Compound & Space group & System & Theory & Remark & Computed bandgap energy [eV] & measured \\
\hline
Sr2PdSe & R-3m & - & HSE06 & doubtful: the k-points may have missed a band edge, or a crossing of bands & 0.9 & - \\
Rb2PbCd2Te4 & C2/m & in the Rb2PbCd2Se4 lattice & r2SCAN & - & 1.3 & - \\
Mo8CrW & P-1 & - & HSEsol & - & 0.0 & - \\
Ag2HgGeS2Te2 & C2 & ε_[010] = -1.5%, uniaxial & optB86b-vdW & doubtful: the gap is so narrow that the bands may be crossed or inverted & 0.1 & - \\
SrRh2P2 & P3221 & - & PBE0-1/3 & - & 1.3 & - \\
InGaP2 & Cmmm & at 6 GPa & HSE06 & - & 1.9 & InGaP2 (phase not stated) at ambient pressure: band gap = 1.86 eV (lattice-matched to GaAs; varies with ordering) \\
Pd2In3 & P-3m1 & - & r2SCAN+SOC & - & 0.0 & - \\
Li3ClI2 & Imm2 & +0.75% (001) biaxial strain & HSE06 & - & 5.2 & - \\
Ti2V3C4 & C2/m & P = 8 GPa & HISS & - & 0.0 & - \\
Sr2TlInBr5Cl & P1 & - & GW (G₀W₀@PBE) & - & 5.3 & - \\
CsPbBr3 & R-3c & - & r2SCAN & - & 2.3 & - \\
NaIn3P2Te2 & P-4m2 & -1% (001) biaxial strain & HSE06 & - & 1.1 & - \\
Li2PdF3Cl & Amm2 & - & HISS & - & 3.3 & - \\
Nb2Co & I4/mmm & - & PBEsol+DMFT & - & 0.0 & - \\
L12 TiPt3 & - & in the HfPt3 lattice & WC & - & 0.0 & - \\
GaSbSSe3 & P1 & - & HSE06 & - & 2.1 & - \\
Ca2VN3 & C2/c & in the Ca2NbN3 lattice & PBEsol & - & 0.5 & - \\
ordered MgS0.5Te0.5 & R3m & +1.5% (0001) biaxial strain & HSE12 & - & 2.7 & - \\
TaTiN2 & Pmn21 & in the TaWN2 lattice & HSE12s+SOC & - & 0.0 & - \\
zinc-blende InP & F-43m & +0.8% uniaxial strain along [110] & r2SCAN & - & 1.0 & unstrained InP (zinc blende, F-43m): band gap = 1.34 eV (300 K) \\
AuZn & I41/amd & - & HSE06 & - & 0.0 & AuZn (CsCl type, Pm-3m): band gap = 0 eV (a metal, no gap) \\
Bi2S2Se & R-3m & - & TASK & - & 1.8 & - \\
Pd5ZnAs & P4/mmm & - & r2SCAN+D3(BJ)-ATM & - & 0.0 & - \\
Cs2Ba2BiSb & P-4m2 & - & GAM & - & 0.5 & - \\
ordered Ta0.5Nb0.5Cr2 & F-43m & - & LDA & - & 0.0 & - \\
ordered In0.5Al0.5N & P-4m2 & P = 6 GPa & HSE06@PBE & - & 2.4 & In0.5Al0.5N (alloy, wurtzite, P63mc): optical gap = 2.56 eV (film, sputtered on sapphire, degenerate n-type 10^20-10^21 cm-3, Burstein-Moss shifted) \\
SrB2C2 & I4/mcm & - & r2SCAN & - & 0.6 & - \\
antifluorite lithia & - & ε_[111] = +1.5%, uniaxial & HSE06@PBE & - & 6.6 & unstrained Li2O (Fm-3m): band gap = 8.0 eV (single crystal) \\
1T-hafnium(IV) selenide & P-3m1 & uniaxial strain ∥ [0001]: +2%, transverse dimensions constant & r2SCAN+D3(BJ) & doubtful: two programs disagree under rev-vdW-DF2 & 0.8 & unstrained HfSe2 (1T octahedral layered, P-3m1): band gap = 1.13 eV \\
Sc3In3Ga2N8 & P2/m & - & HSE06 & - & 2.4 & - \\
wurtzite aluminium arsenide & - & - & HSE06 & doubtful: the k-points may have missed a band edge, or a crossing of bands & 2.4 & AlAs (F-43m): band gap = 2.16 eV (approximate) \\
orthorhombic bismuth metasilicate & Cmc21 & - & r2SCAN & - & 3.3 & - \\